Computed values

compound & symmetry & system & functional & result & lab value \\
\hline
VTeSe & - & two-dimensional (2D) nanosheet, constrained to the NbTeSe lattice & DFT (LDA) & N(E) within ~0.2 eV of E$_{F}$ 0.622 states/eV per atom; spin polarization near the Fermi level -32.64 %; largest on-site spin moment 0.656 μB & - \\
β-tin selenide & Cmcm, No. 63 & (010) biaxial strain, ε = -2% & DFT (LDA) & V/N 24.6 Å³/atom & unstrained SnSe (Fm-3m): volume 27.27 Å³/atom (diffraction) \\